First-principles data

* monoclinic KH₂N (space group P2₁/m): r²SCAN+D4 volume 13 Å³/atom; vs lab value: volume = 13.86 Å³/atom (diffraction)
* HfZrTi2Ni4Ge4 (space group Pm): GGA-PBEsol longitudinal speed of sound in a polycrystal 5.871 km/s, transverse speed of sound in a polycrystal 3.330 km/s, elastic Debye temperature 442.4 K
* monoclinic WVGe₂Si₂ (space group Cm): GGA-PBEsol density of states within about 0.2 eV of the Fermi level 0.351 states/eV per atom, shear modulus (Hill average) 150.8 GPa, Young's modulus (Hill average) 356.4 GPa, Drude plasma energy (mean over directions) 3.631 eV, resistivity times mean free path, ρλ (mean over directions) 17.17 10⁻¹⁶ Ω m², Poisson's ratio (Hill average) 0.182
* ScNbO4 (space group C2/m), +0.8% biaxial strain in the (001) plane: GGA-PBEsol lowest optical phonon at the zone centre (negative if imaginary) 67.65 cm⁻¹
* tetragonal Mg₂AgAlS₄ (space group I4̄2m): r²SCAN elastic constant C33 77.09 GPa, elastic constant C44 30.27 GPa, Poisson's ratio (Hill average) 0.351, longitudinal speed of sound in a polycrystal 5.624 km/s, transverse speed of sound in a polycrystal 2.692 km/s, elastic Debye temperature 322.3 K
* hexagonal CaAuP (space group P6₃/mmc): r²SCAN lattice constant a 4.261 Å, lattice constant c 7.949 Å, density 7.123 g/cm³, mean distance to the nearest neighbour 2.694 Å; vs lab value: a = 4.245, c = 7.87 Å (diffraction)
* rhombohedral Na₃HgF₆ (space group R3), P = 4 GPa: r²SCAN volume 13 Å³/atom
* hexagonal Rh₃Ga (space group P6₃/mmc): GGA-PBEsol lowest optical phonon at the zone centre (negative if imaginary) -41.99 cm⁻¹
* hexagonal W₂P₃ (space group P6̄m2): rev-vdW-DF2 volume 16 Å³/atom
* trigonal SrAl₂C₂ (space group P3̄m1): GGA-PBEsol computed band gap 0.4 eV
* orthorhombic TiVWSi₆ (space group Fmm2): optB88-vdW (remark: doubtful: it includes the strain energy of another functional's geometry) formation energy -0.2 eV/atom
* rhombohedral BaPtZnIn (space group R3m): LDA density of states within about 0.2 eV of the Fermi level 0.499 states/eV per atom, mean Fermi velocity 4.808 10⁵ m/s
* BaAl2TiO6 (space group R-3): WC (remark: doubtful: it includes the strain energy of another functional's geometry) formation energy -3.1 eV/atom
* trigonal B₂NP (space group P3m1), +3% (101̄0) biaxial strain: LDA volume 9 Å³/atom
* tetragonal MnGaSi (space group I4/mmm): optB86b-vdW volume 13 Å³/atom
* trigonal HfNbVN₃ (space group P312): r²SCAN+rVV10 volume 11 Å³/atom
* monoclinic ZrTiS₆ (space group Pm), sheared by +5.4% between the [010] and [001] axes: r²SCAN+D3(BJ) energy relative to the unstrained cell 3.657 meV/atom, shear stress 1.062 GPa
* tetragonal GeMoO₄ (space group I4₁md): r²SCAN density of states within about 0.4 eV of the Fermi level 0.150 states/eV per atom, spin polarisation near the Fermi level 95.85 %, highest zone-centre vibration of the computed cell 753.1 cm⁻¹, largest spin moment on one atom 1.275 μB
* trigonal MnSeF (space group P3m1): r²SCAN+rVV10 density of states within about 0.2 eV of the Fermi level 0.324 states/eV per atom, mean Fermi velocity 3.209 10⁵ m/s, spin polarisation near the Fermi level 99.99 %, largest spin moment on one atom 3.991 μB
* hexagonal BaAgSn (space group P6₃/mmc): HSE06 formation energy -0.5 eV/atom
* orthorhombic LaGdGa₂Al₆ (space group Amm2): PBEsol+U volume 20 Å³/atom
* trigonal GaAl₂BAs₄ (space group P3m1), keeping the GaAl₂BP₄ lattice: r²SCAN (remark: without LO-TO splitting) highest zone-center phonon frequency 690 cm-1
* trigonal CsCu₃SSe (space group P3m1): HSE06 lowest optical phonon at the zone centre (negative if imaginary) 49.30 cm⁻¹
* rhombohedral MoV₂C₂ (space group R3̄m): HSE06 formation energy -0.4 eV/atom
* monoclinic ZnInGaHfN₄ (space group Pm): r²SCAN+SOC volume 13 Å³/atom
* monoclinic NbSn₂PtSe₈ (space group P2/m): r²SCAN computed band gap 0.0 eV
* In5P3As2 (space group Imm2): GGA-PBEsol volume 26 Å³/atom
* ilmenite-type MgGeO3 (space group R-3), +1% uniaxial strain along [0001]: AK13 computed band gap 5.3 eV; vs lab value: unstrained MgGeO3 (Pbca): optical gap = 5.68 eV (polycrystal, 295 K, diffuse reflectance)
* orthorhombic Nb₂WMo (space group Pmmm): GGA-PBEsol (remark: without LO-TO splitting) highest zone-center phonon frequency 279 cm-1
* La2Fe2AlSiC (space group Cm): HSE06 density of states within about 0.4 eV of the Fermi level 0.265 states/eV per atom, shear modulus (Hill average) 53.01 GPa, Young's modulus (Hill average) 132.1 GPa, highest zone-centre vibration of the computed cell 819.3 cm⁻¹, energy of mixing from La2Fe2Al2C and La2Fe2Si2C in the C2/m structure -13.88 meV/atom, Poisson's ratio (Hill average) 0.246
* cubic Ni₆In₂N (space group Fm3̄m): LDA (remark: without LO-TO splitting) highest zone-center phonon frequency 593 cm-1
* tetragonal LiCuHgSnS₄ (space group I4̄): r²SCAN+SOC computed smallest direct gap 0.620 eV